Computed values

Compound, Symmetry, System, Method, Remark, Result, experiment
In7P6As, "R3m, rhombohedral", -, PET-OMat-S (machine-learned potential), -, Hill-averaged shear modulus GH 29.97 GPa; Young's modulus (Voigt–Reuss–Hill average) 76.43 GPa; second-order elastic constant C11 103.3 GPa; second-order elastic constant C12 36.81 GPa; second-order elastic constant C13 29.94 GPa; second-order elastic constant C33 110.2 GPa, -
FeLa2LiO6, "R-3, rhombohedral", under biaxial strain of +1.2% in the (0001) plane, r2SCAN meta-GGA, -, net magnetization 0.30 μB per atom, -
1T-SnSe2, P-3m1, -, PBE+D3(BJ), -, average volume per atom 25.6 Å^3/atom, volume 25.74 Å³/atom (diffraction)
PtPdZr2GeSi, "Pmm2, orthorhombic", -, PET-OMat-S (machine-learned potential), -, formation energy -0.89 eV/atom, -
GaTaP, "P-62m, hexagonal", +0.5% uniaxial strain parallel to [0001], DFT (PBEsol), -, average volume per atom 15.4 Å^3/atom, -
Fe4CdP4S, "I4/mmm, tetragonal", -, PW91, doubtful: it includes the strain energy of another functional's geometry, formation energy 0.21 eV/atom, -
TlCr2, "I4/mmm, tetragonal", under biaxial strain of -1.5% in the (001) plane, DFT (PBEsol), -, lowest zone-center optical phonon frequency (negative if imaginary) 118.1 1/cm, -
cubic PbHfO3, Pm-3m, at 8 GPa, SevenNet-l3i5 (machine-learned potential), -, average volume per atom 13.7 Å^3/atom, PbHfO3 (Pbam) at ambient pressure: volume 13.97 Å³/atom (diffraction)